Compound & Space group & Case & Method & Remark & Result & experimental value \\
\hline
HfZrSe$_4$(100) surface & No. 119 & 10.5 Å thick film & PBEsol & - & electron affinity 5.29 eV & - \\
cubic lanthanum dihydride(110) surface & - & 5.9 Å thick film & r2SCAN & - & average DOS within approximately ±0.2 eV of the Fermi level 0.368 states/eV per atom & - \\
δ-TiH2 & Fm-3m & (110) surface, 10.8 Å film & PBEsol & - & surface energy σ 1.91 J m⁻² & - \\
TiCoNiAl & P4mm & (110) surface, 4.1 Å film & PET-OMat-S (machine-learned potential) & - & surface energy σ 1.63 J m⁻² & - \\
corundum-type gallium(III) oxide(0001) surface & - & 9.1 Å thick film & PBE & - & E$_{vac}$ − E$_{VBM}$ 6.83 eV & - \\
Al$_5$P$_4$As(11$\bar{2}$0) surface & No. 160 & 7.9 Å thick film & LDA & - & electron affinity 4.64 eV & - \\
Cu$_3$Al$_2$(001) surface & No. 12 & 8.5 Å thick film & PBE+D3(BJ) & doubtful: it includes the strain energy of another functional's geometry & surface energy σ 2.13 J m⁻² & - \\
high-temperature clinoenstatite (MgSiO3) & C2/c & - & MACE-MPA-0 (machine-learned potential) & - & E$_{form}$ -2.97 eV atom⁻¹ & MgSiO3 (orthoenstatite, Pbca): formation enthalpy -1546.3 kJ/mol (298 K, calorimetry) \\
PbCl2-type barium fluoride & - & - & HSE03 & - & computed energy band gap 8.70 eV & BaF2 (cubic fluorite, Fm-3m): band gap 11.0 eV \\
zirconium titanate(010) surface & No. 7 & 14.9 Å thick film & HSE06 & - & computed energy band gap 4.70 eV & bulk ZrTiO4 (alloy, Pbcn): band gap 3.65 eV (diffuse reflectance at room temperature) \\
Si$_2$CGe & No. 25 & - & revTPSS & - & average DOS within approximately ±0.4 eV of the Fermi level 0.133 states/eV per atom & - \\
W$_2$S$_3$Se & No. 8 & sheet, 2-layer stack & r2SCAN+rVV10 & doubtful & CBM effective mass 0.44 m0 & - \\
ZrTiSi4 & Amm2 & (010) surface, 7.2 Å film & PBEsol & - & mean nearest-neighbor separation 2.490 angstrom; slab thickness between the outermost nuclei 5.934 angstrom; shortest interatomic distance d$_{min}$ 2.376 angstrom & - \\
rutile SnO2 & P42/mnm & - & LDA & - & volume per atom 12.2 Å³ per atom & volume 11.97 Å³/atom (diffraction) \\
alpha-tin(110) surface & No. 227 & 11.8 Å thick hydrogen-passivated film & PBE & - & E$_{vac}$ − E$_{VBM}$ 4.44 eV & - \\
Ge$_7$Sn$_3$ & No. 44 & - & PBEsol & - & average DOS within approximately ±0.4 eV of the Fermi level 0.073 states/eV per atom & - \\
copper gallium sulfide & No. 123 & - & r2SCAN & - & volume per atom 15.8 Å³ per atom & CuGaS2 (I-42d): volume 18.75 Å³/atom (diffraction) \\
Pt2GeSi & Pmn21 & - & vdW-DF-cx & - & average DOS within approximately ±0.4 eV of the Fermi level 0.248 states/eV per atom & - \\
As$_2$S$_2$Se & No. 109 & - & r2SCAN+D3(BJ) & doubtful & harmonic average of the effective mass of holes over crystal directions 0.812 m0 & - \\
D88 pentatitanium trisilicide & - & - & PBEsol & - & lattice constant a 7.401 angstrom; c 5.070 angstrom & a = 7.47 Å (hP16) \\
WSSe & No. 164 & sheet, 2-layer stack & HSE06@PBE & doubtful & electron affinity 2.98 eV & - \\
TaNb$_2$N$_3$ & No. 8 & point defect $\mathrm{W_{Ta}}$ (site 1 of 2), x_W = 16.7% & r2SCAN & - & computed maximum bandgap in the neighbourhood of the Fermi energy 0.634 eV; computed HOMO-LUMO gap 0.000 eV & - \\
Al$_2$CS(11$\bar{2}$0) surface & No. 156 & 8.6 Å thick film & HSE06@PBE & - & computed E$_g$ (direct) 2.220 eV & - \\
ZrSn$_3$Se$_7$S & No. 8 & - & r2SCAN+D3(BJ) & - & harmonic average of the effective mass of holes over crystal directions 0.933 m0; mixing enthalpy with respect to P$\bar{3}$m1 ZrSn$_3$Se$_8$ and P$\bar{3}$m1 ZrSn$_3$S$_8$ -1.681 meV/atom & - \\